DFT results

With RPBE, we obtain for Ag3IBr2 [P-3m1, no. 164] an elastic constant C13 of 23.96 GPa, an elastic constant C33 of 33.27 GPa and an elastic constant C44 of 8.33 GPa.
Calculations on Ta2SiC [P4/mmm] with PBE yield an elastic constant C13 of 79.90 GPa, an elastic constant C33 of 468.0 GPa, an elastic constant C44 of 77.83 GPa, a Poisson's ratio (Hill average) of 0.268, a longitudinal speed of sound in a polycrystal of 5.577 km/s and a transverse speed of sound in a polycrystal of 3.140 km/s.
With LDA, we obtain for 2H-SiGe an elastic constant C13 of 32.13 GPa, an elastic constant C33 of 198.8 GPa, an elastic constant C44 of 46.03 GPa, a Poisson's ratio (Hill average) of 0.223, a Vickers hardness (empirical estimate) of 8.822 GPa and a longitudinal speed of sound in a polycrystal of 6.400 km/s.
Calculations on Zn3SeTe2 [P3m1, no. 156] with PBE yield an elastic constant C13 of 26.05 GPa, an elastic constant C33 of 89.44 GPa, an elastic constant C44 of 20.70 GPa, a Poisson's ratio (Hill average) of 0.284, a longitudinal speed of sound in a polycrystal of 3.821 km/s and a transverse speed of sound in a polycrystal of 2.098 km/s.
Calculations on SnSi4C5 [P3m1, no. 156] with PBEsol yield an elastic constant C13 of 61.78 GPa, an elastic constant C33 of 487.6 GPa, an elastic constant C44 of 123.3 GPa, a Poisson's ratio (Hill average) of 0.195, a Vickers hardness (empirical estimate) of 22.85 GPa and a longitudinal speed of sound in a polycrystal of 9.708 km/s.
With PBE, we obtain for TiTaRu2 [P4/mmm] an elastic constant C13 of 203.0 GPa, an elastic constant C33 of 293.9 GPa, an elastic constant C44 of 87.40 GPa, a Poisson's ratio (Hill average) of 0.347, a longitudinal speed of sound in a polycrystal of 5.359 km/s and a transverse speed of sound in a polycrystal of 2.591 km/s.
In experiments on GeO2 (P42/mnm), the C13 is 187.4 GPa (rutile structure, 298 K), the C33 is 599.4 GPa (rutile structure, 298 K) and the C44 is 161.5 GPa (single crystal, ultrasonics). Calculations on rutile GeO2 [P4_2/mnm, no. 136] with PET-OMat-S (machine-learned potential) yield an elastic constant C13 of 145.9 GPa, an elastic constant C33 of 490.1 GPa and an elastic constant C44 of 133.8 GPa.
With PBEsol, we obtain for MoAs [I41md] an elastic constant C13 of 152.1 GPa, an elastic constant C33 of 260.0 GPa and an elastic constant C44 of 83.53 GPa.
With PBE, we obtain for the indium gallium aluminum oxide In2GaAlO6 [R3, no. 146] an elastic constant C13 of 85.38 GPa, an elastic constant C33 of 231.7 GPa, an elastic constant C44 of 67.12 GPa, a Poisson's ratio (Hill average) of 0.291, a longitudinal speed of sound in a polycrystal of 6.482 km/s and a transverse speed of sound in a polycrystal of 3.516 km/s.
Calculations on the lithium indium sulfide LiInS2 [P3m1, no. 156] with PBE yield an elastic constant C13 of 16.28 GPa, an elastic constant C33 of 44.13 GPa and an elastic constant C44 of 10.52 GPa.
With optB86b-vdW, we obtain for hcp Pd [P63/mmc] an elastic constant C13 of 133.7 GPa, an elastic constant C33 of 279.3 GPa and an elastic constant C44 of 29.44 GPa.
Calculations on Pt2LiZn intermetallic [P4/mmm, no. 123] with PBE yield an elastic constant C13 of 115.2 GPa, an elastic constant C33 of 206.7 GPa, an elastic constant C44 of 78.22 GPa, a Poisson's ratio (Hill average) of 0.325, a longitudinal speed of sound in a polycrystal of 3.868 km/s and a transverse speed of sound in a polycrystal of 1.971 km/s.
Calculations on Al2SeS [P-6m2, no. 187] with PBE+D3(BJ) yield an elastic constant C13 of 10.26 GPa, an elastic constant C33 of 36.25 GPa and an elastic constant C44 of 9.17 GPa.
With r2SCAN, we obtain for Cd5ZnS5Se [P31m, no. 157] an elastic constant C13 of 43.78 GPa, an elastic constant C33 of 100.1 GPa, an elastic constant C44 of 16.13 GPa, a Poisson's ratio (Hill average) of 0.361, a longitudinal speed of sound in a polycrystal of 4.217 km/s and a transverse speed of sound in a polycrystal of 1.966 km/s.
With PBE+D3(BJ), we obtain for WMoSe2Te2 [P-6m2] an elastic constant C13 of 15.12 GPa, an elastic constant C33 of 70.92 GPa, an elastic constant C44 of 27.45 GPa and a Poisson's ratio (Hill average) of 0.183.
With PBE+D3(BJ), we obtain for Al2TeSe [R3m, no. 160] an elastic constant C13 of 9.91 GPa, an elastic constant C33 of 34.04 GPa, an elastic constant C44 of 9.93 GPa and a Poisson's ratio (Hill average) of 0.238.
Calculations on the cesium silver yttrium chloride Cs2AgYCl6 [P4/mmm, no. 123] with PBEsol yield an elastic constant C13 of 10.41 GPa, an elastic constant C33 of 21.88 GPa, an elastic constant C44 of 6.42 GPa, a Poisson's ratio (Hill average) of 0.294, a longitudinal speed of sound in a polycrystal of 3.143 km/s and a transverse speed of sound in a polycrystal of 1.697 km/s.
With GFN1-xTB (tight binding), we obtain for HfSi5N8 [R-3m, no. 166] an elastic constant C13 of 130.2 GPa, an elastic constant C33 of 430.1 GPa, an elastic constant C44 of 143.5 GPa, a Poisson's ratio (Hill average) of 0.220, a longitudinal speed of sound in a polycrystal of 8.877 km/s and a transverse speed of sound in a polycrystal of 5.316 km/s.
With GFN1-xTB (tight binding), we obtain for GeSi9 [R3m] an elastic constant C13 of 45.56 GPa, an elastic constant C33 of 158.0 GPa, an elastic constant C44 of 40.28 GPa, a Poisson's ratio (Hill average) of 0.270, a Vickers hardness (empirical estimate) of 6.824 GPa and a longitudinal speed of sound in a polycrystal of 7.671 km/s.
When Sn (I41/amd) is measured, the transverse speed of sound is 1.7 km/s (isotropic). When Sn (beta (white tin), I41/amd) is measured, the Poisson's ratio is 0.33. When Sn (white, I41/amd) is measured, the longitudinal speed of sound is 3.3 km/s (298 K). With PBE, we obtain for bct Sn [I4/mmm] an elastic constant C13 of 45.76 GPa, an elastic constant C33 of 44.49 GPa, an elastic constant C44 of 20.29 GPa, a Poisson's ratio (Hill average) of 0.425, a longitudinal speed of sound in a polycrystal of 2.797 km/s and a transverse speed of sound in a polycrystal of 1.008 km/s.
Calculations on the niobium sulfide NbS2 [P-3m1, no. 164] with PBE+D3(BJ) yield an elastic constant C13 of 12.59 GPa, an elastic constant C33 of 67.79 GPa and an elastic constant C44 of 24.49 GPa.
Calculations on TiSiC2 [P3m1, no. 156] with PBE yield an elastic constant C13 of 102.1 GPa, an elastic constant C33 of 351.6 GPa, an elastic constant C44 of 48.04 GPa, a Poisson's ratio (Hill average) of 0.303, a longitudinal speed of sound in a polycrystal of 9.104 km/s and a transverse speed of sound in a polycrystal of 4.835 km/s.
With LDA, we obtain for the barium iron tantalum oxide Ba2FeTaO6 [P4/mmm, no. 123] an elastic constant C13 of 98.27 GPa, an elastic constant C33 of 146.8 GPa, an elastic constant C44 of 110.0 GPa and a largest spin moment on one atom of 2.728 μB.
Calculations on W2Mo2Se7Te [P3m1, no. 156] with PBE+D3(BJ) yield an elastic constant C13 of 13.43 GPa, an elastic constant C33 of 67.18 GPa, an elastic constant C44 of 23.28 GPa and a Poisson's ratio (Hill average) of 0.195.
With LDA, we obtain for YSi2TaO8 [I-4m2, no. 119] an elastic constant C13 of 145.6 GPa, an elastic constant C33 of 508.2 GPa, an elastic constant C44 of 98.31 GPa, a Poisson's ratio (Hill average) of 0.306, a longitudinal speed of sound in a polycrystal of 7.959 km/s and a transverse speed of sound in a polycrystal of 4.207 km/s.
Calculations on the scandium bismuth aluminum oxide Sc2BiAlO6 [R3, no. 146] with PBE yield an elastic constant C13 of 105.2 GPa, an elastic constant C33 of 203.6 GPa, an elastic constant C44 of 64.79 GPa, a Poisson's ratio (Hill average) of 0.321, a longitudinal speed of sound in a polycrystal of 6.507 km/s and a transverse speed of sound in a polycrystal of 3.343 km/s.
Calculations on B5P3As2 [R3m, no. 160] with PBEsol yield an elastic constant C13 of 43.38 GPa, an elastic constant C33 of 386.1 GPa, an elastic constant C44 of 134.7 GPa, a Poisson's ratio (Hill average) of 0.144, a Vickers hardness (empirical estimate) of 22.19 GPa and a longitudinal speed of sound in a polycrystal of 9.415 km/s.
With PBEsol, we obtain for hexagonal WN [P-6m2, no. 187] an elastic constant C13 of 282.1 GPa, an elastic constant C33 of 759.9 GPa, an elastic constant C44 of 130.1 GPa, a Poisson's ratio (Hill average) of 0.303, a longitudinal speed of sound in a polycrystal of 6.353 km/s and a transverse speed of sound in a polycrystal of 3.378 km/s.
With PBE+D3, we obtain for In2AlP2As [P3m1] an elastic constant C13 of 35.36 GPa, an elastic constant C33 of 126.9 GPa, an elastic constant C44 of 27.52 GPa, a Poisson's ratio (Hill average) of 0.285, a Vickers hardness (empirical estimate) of 4.887 GPa and a longitudinal speed of sound in a polycrystal of 4.976 km/s.
Calculations on the indium sodium selenide InNaSe [P4/mmm, no. 123] with PBE yield an elastic constant C13 of -2.30 GPa, an elastic constant C33 of 93.62 GPa, an elastic constant C44 of 3.58 GPa, a Poisson's ratio (Hill average) of 0.275, a longitudinal speed of sound in a polycrystal of 2.919 km/s and a transverse speed of sound in a polycrystal of 1.625 km/s.
Calculations on TiHfCN [P4/mmm] with PBEsol yield an elastic constant C13 of 110.5 GPa, an elastic constant C33 of 555.0 GPa and an elastic constant C44 of 170.7 GPa.
Experimentally, MgB2 (P6/mmm) has a Poisson's ratio of 0.183 (ceramic, resonant ultrasound spectroscopy). With r2SCAN, we obtain for AlB2-type MgB2 an elastic constant C13 of 37.21 GPa, an elastic constant C33 of 275.5 GPa, an elastic constant C44 of 74.58 GPa, a Poisson's ratio (Hill average) of 0.175, a longitudinal speed of sound in a polycrystal of 11.01 km/s and a transverse speed of sound in a polycrystal of 6.913 km/s.